Formula	Space group	Case	Theory	Remark	Result	expt.
LaTiNbO<sub>6</sub>	P-31c, no. 163	-	DFT-r2SCAN	-	formation energy -3.4 eV/atom	-
Mn<sub>4</sub>Ni<sub>5</sub>	I4/mmm, no. 139	-	DFT-HSE06	not the ground state	theoretical band gap 0.0 eV	-
Sn<sub>5</sub>Se<sub>2</sub>I<sub>6</sub>	C2/m, no. 12	on the lattice of Pb5Se2I6	r2SCAN+rVV10	-	electron effective mass 0.43 m_e	-
Cu<sub>4</sub>AgAl<sub>5</sub>	P4/mmm, no. 123	-	PET-OMat-S (machine-learned potential)	-	formation energy -0.1 eV/atom	-
ilmenite-type lithium niobate	-	+2.25% uniaxial strain along [1-100]	RS-DDH	-	theoretical smallest direct gap 6.092 eV	unstrained LiNbO3 (R3c): smallest direct gap 4.3 eV (single crystal, 298 K, direct transition)
CuGeF<sub>4</sub>	C2/c, no. 15	-	PET-OMat-S (machine-learned potential)	-	volume 14 Å³/atom	-
Y5O7	C2/m	-	WC	-	theoretical band gap 0.0 eV	-
ordered In<sub>0.6</sub>Sc<sub>0.4</sub>N	C2/m, no. 12	+3% uniaxial strain along [001], other dimensions held	DFT-r2SCAN	-	mean distance to the nearest neighbour 2.298 Å; shortest distance from Sc to its first shell of neighbours 2.271 Å; longest distance from Sc to its first shell of neighbours 2.343 Å	-
Zr4TaN4	I4/m	+2% biaxial strain in the (001) plane	vdW-DF-cx	-	theoretical band gap 0.0 eV	-
chalcopyrite silver aluminum sulfide	-	+1.5% shear strain between [110] and [001]	vdW-DF2	-	electron effective mass 0.21 m_e	-
BaOsF<sub>6</sub>	R-3m, no. 166	-	SevenNet-l3i5 (machine-learned potential)	-	volume 16 Å³/atom	-
hafnium ditelluride	I-42d, no. 122	on the lattice of GeTe2	HLE16	-	theoretical smallest direct gap 1.265 eV	-
Sc<sub>2</sub>Bi<sub>2</sub>Sb<sub>2</sub>Te<sub>9</sub>	Cm, no. 8	at 4 GPa	optPBE-vdW	-	theoretical band gap 0.3 eV	-
ordered Mg<sub>0.5</sub>Zn<sub>0.5</sub>Pt<sub>3</sub>	Fm-3m, no. 225	-2.4% biaxial strain in the (111) plane	rVV10	-	volume 15 Å³/atom	-
Sc4In3N7	I4/mmm	-1% biaxial strain in the (001) plane	DFT-PBEsol	-	hole mass (harmonic mean over directions) 0.471 m_e; energy relative to the unstrained cell 2.991 meV/atom; mean in-plane stress, positive in tension -3.960 GPa	-
silver(II) fluoride	Immm, no. 71	+4.5% biaxial strain in the (010) plane	r2SCAN+D3(BJ)	-	volume 14 Å³/atom	unstrained AgF2 (Pbca): volume 13.59 Å³/atom (diffraction)
cubic niobium-tin	-	+2.4% uniaxial strain along [001]	r2SCAN+SOC	-	volume 19 Å³/atom	unstrained Nb3Sn (Pm-3n): volume 18.64 Å³/atom (diffraction)
L10 TiIr	-	-1.6% uniaxial strain along [110]	DFT (LDA)	-	theoretical band gap 0.0 eV	unstrained TiIr (phase not stated): band gap 0 eV (a metal, no gap)
NbCuTe<sub>2</sub>	P2<sub>1</sub>/m, no. 11	-	DFT-PBEsol	-	volume 22 Å³/atom	-
moganite (SiO2)	C2/c	-	DFT (LDA)	-	theoretical band gap 5.8 eV	SiO2 (quartz, P3121): band gap 9.0 eV (approximate)
ordered Hg<sub>0.4</sub>Mg<sub>0.6</sub>Te	R3m, no. 160	-	vdW-DF3-opt1	doubtful: it includes the strain energy of another functional's geometry	formation energy -0.5 eV/atom	-
Sc<sub>6</sub>In<sub>2</sub>N	Fm-3m, no. 225	+3% biaxial strain in the (111) plane, other dimensions held	DFT (LDA)	-	density of states within about 0.2 eV of the Fermi level 0.982 states/eV per atom	-
Ba4TeSI2	P-1	-	vdW-DF3-opt2	-	density of states within about 0.4 eV of the Fermi level 0.471 states/eV per atom	-
K<sub>2</sub>Li<sub>2</sub>SrP<sub>2</sub>	R-3m, no. 166	-1% biaxial strain in the (0001) plane	PET-MAD-S 1.6 (machine-learned potential)	-	volume 31 Å³/atom	-